Computed values

r2SCAN+SOC run on rock-salt CdS (space group Fm-3m), at 2.5 GPa finished: cell volume per atom = 19.8 Å³ per atom; vs observed: CdS (F-43m) at ambient pressure: volume 24.81 Å³/atom (diffraction)
PBEsol run on TaCa₂O₃ (space group Immm, No. 71) finished: cell volume per atom = 12.0 Å³ per atom
SevenNet-l3i5+D3(BJ) (machine-learned potential) run on CCl₂OS (space group P2₁/c, No. 14) (remark: doubtful: it relaxed to a cell whose proportions differ from the given one's by over 8%) finished: cell volume per atom = 23.1 Å³ per atom; vs observed: volume 22.16 Å³/atom (130 K, diffraction)
r2SCAN50 run on B2 calcium telluride, pressurized to 0.5 GPa finished: cell volume per atom = 29.6 Å³ per atom; vs observed: CaTe (Fm-3m) at ambient pressure: volume 31.93 Å³/atom (diffraction)
PBEsol run on rhombohedral KO₃I finished: cell volume per atom = 17.1 Å³ per atom; vs observed: KO3I (P1): volume 17.76 Å³/atom (diffraction)
PBEsol run on SnGeTe₂ (space group R3̄m, No. 166) finished: cell volume per atom = 28.3 Å³ per atom
r2SCAN run on NiSeO3 (space group Pnma) (remark: not the ground state) finished: cell volume per atom = 10.9 Å³ per atom
MS2 run on BaNbSbO6 (space group P312) finished: cell volume per atom = 15.8 Å³ per atom
PET-OMat-S (machine-learned potential) run on PbGa₂Mn₅ (space group I4̄m2, No. 119) (remark: not the ground state) finished: cell volume per atom = 14.5 Å³ per atom
LDA run on CdCu₂SiS₃Se (space group Cm, No. 8) finished: cell volume per atom = 19.1 Å³ per atom
PET-OMAD-S+D3(BJ) (machine-learned potential) run on Ge₂H₄O₂SSe (space group Pc, No. 7), pressurized to 4 GPa finished: cell volume per atom = 11.7 Å³ per atom
rev-vdW-DF2 run on VHf₂S₄Se₂ (space group Cm, No. 8) finished: cell volume per atom = 21.3 Å³ per atom